When Gd3NCl6 (space group P-1) is calculated with DFT-r2SCAN (remark: the magnetic order is undecided), the maximum on-site magnetic moment is 6.85 Bohr magnetons, the μ_0M_s is 0.00 T and the energy of the lowest non-ferromagnetic order relative to the ferromagnetic state is -2 meV per magnetic atom. When Y₃Si₂ (space group P4/mbm, No. 127) is calculated with DFT (LDA), the K_0 is 85 GPa. In the lab, Pr3Si2S8Cl (C2/c) shows a volume of 23.02 Å³/atom (diffraction). We ran DFT-r2SCAN on Pr₃Si₂S₈Cl (space group C2/c, No. 15) and found that its V/N is 23.8 Å^3/atom. We ran DFT-r2SCAN on the (10-10) surface of GdPt₂Zn₃ (space group P6/mmm, No. 191) and found that its E_surf is 1.35 J/m². We ran DFT-r2SCAN on Al₂VO₅ (space group Cmcm, No. 63) and found that its calculated density is 3.83 g/cm3, its energy relative to competing phases is 50 meV atom⁻¹ and its energy of cohesion is 6.26 eV per atom. We ran DFT-r2SCAN on CeMgNi₄ (space group F-43m, No. 216) and found that its magnetic moment per atom is 0.00 μB per atom. We ran DFT-r2SCAN on the (10-10) surface of SrCu₂Al₃ (space group P6/mmm, No. 191) and found that its r2SCAN-calculated energy of nondissociative adsorption of H₂O is -0.73 eV. We ran r²SCAN+rVV10 on the (120) surface of Hf2SnSb3 (space group Pmn21) and found that its E_surf is 1.07 J/m². We ran DFT-r2SCAN on DyFeCo3Ga (space group P2/m) and found that its calculated density is 8.85 g/cm3, its energy relative to competing phases is 57 meV atom⁻¹ and its total DOS at the Fermi energy is 0.55 per eV per atom. We ran DFT-r2SCAN on YZr₂Pd₉ (space group P4/mmm, No. 123) and found that its magnetic moment per atom is 0.00 μB per atom. We ran r²SCAN+rVV10 on Na₂Zn₂Se₃ (space group C2/c, No. 15) and found that its ΔH_f is -1.03 eV per atom. When the (02-21) surface of Ti6Ga2O (space group P-3m1) is calculated with DFT-r2SCAN, the E_vac − E_F is 4.08 eV. When the (101) surface of ZrCrMn (space group Pm) is calculated with DFT-r2SCAN, the E_surf is 2.00 J/m². When K₃V₃O₈ (space group P-3m1, No. 164) is calculated with r²SCAN+U, the magnetic moment per atom is 0.00 μB per atom. We ran DFT-r2SCAN on ScPt2 (space group I41/amd) and found that its V/N is 16.3 Å^3/atom. We ran r²SCAN, against HSE06's band edges on a Coᵢ center in CdZn₃S₄ (space group P-43m, No. 215) and found that its donor CTL below the CB minimum is 0.35 eV and its deepest defect level measured from the nearest band edge is 1.14 eV. We ran DFT-r2SCAN on OsBe₁₅Sn₁₆As₃₂ (space group P-4, No. 81) and found that its shear modulus μ is 37 GPa and its E is 95 GPa. When face-centered cubic aluminum is calculated with DFT-r2SCAN, the rms electron velocity at the Fermi level is 15.71 10⁵ m/s, the intraband plasma frequency for a-axis polarisation is 12.33 eV, the b-axis plasma frequency is 12.33 eV and the Drude plasma frequency for E ∥ c is 12.33 eV. We ran r²SCAN+U on Sr₇Cu₁₆MnO₂₄ (space group C2, No. 5) and found that its ΔH_f is -1.51 eV per atom. We ran DFT-r2SCAN on La4Ni3FeO12 (space group P-1) and found that its calculated density is 7.10 g/cm3, its energy relative to competing phases is -1 meV atom⁻¹, its energy of cohesion is 5.99 eV per atom and its total DOS at the Fermi energy is 0.11 per eV per atom. When the (0 0 1) surface of CeRuPN (space group P4/nmm, No. 129) is calculated with RPBE, the DFT (RPBE) adsorption energy for H* is 0.06 eV. When Ag₄HgGe₂S₇ (space group Cc, No. 9) is calculated with the study of doping limits (r²SCAN+rVV10, against HSE06's band edges), the n-type dopability limit below the conduction-band minimum (CBM) is 0.53 eV and the E_F − E_V at the p-type doping limit is 0.54 eV. When Sr₂YCu₂NbO₈ (space group P4/mmm, No. 123) is calculated with r²SCAN+U, the ΔH_f is -2.67 eV per atom. We ran DFT-r2SCAN on Y₃As₂Te (space group P-3m1, No. 164) and found that its calculated density is 5.75 g/cm3, its energy relative to competing phases is 1 meV atom⁻¹, its energy of cohesion is 5.19 eV per atom and its total DOS at the Fermi energy is 0.23 per eV per atom. When Tb₂Ni₂Al (space group Immm, No. 71) is calculated with DFT-r2SCAN, the calculated density is 8.25 g/cm3, the energy relative to competing phases is -8 meV atom⁻¹ and the total DOS at the Fermi energy is 0.57 per eV per atom. When Hf₂CoGe₂ (space group C2/m, No. 12) is calculated with DFT-r2SCAN, the ΔH_f is -0.64 eV per atom. We ran DFT-r2SCAN on the (010) surface of Y15CoO16(O2)8 (space group Cm) and found that its E_surf is 1.28 J/m². When GaIr₂O₆ (space group P-42₁m, No. 113) is calculated with DFT-r2SCAN, the ΔH_f is -1.22 eV per atom. When Sr₂Al₃Ge (space group Cm, No. 8) is calculated with DFT-r2SCAN, the calculated density is 3.62 g/cm3, the energy of cohesion is 3.39 eV per atom and the total DOS at the Fermi energy is 0.446 per eV per atom. We ran DFT-r2SCAN on the (100) surface of CaTaO2N (space group Pna21) and found that its E_surf is 1.38 J/m². We ran DFT-r2SCAN on Y₂Ir₂Ga (space group C2/c, No. 15) and found that its calculated density is 10.36 g/cm3, its energy relative to competing phases is -22 meV atom⁻¹, its energy of cohesion is 6.01 eV per atom and its total DOS at the Fermi energy is 0.64 per eV per atom. When ScGeSi (space group Cmcm, No. 63) is calculated with DFT-r2SCAN, the shear modulus μ is 67 GPa and the E is 161 GPa.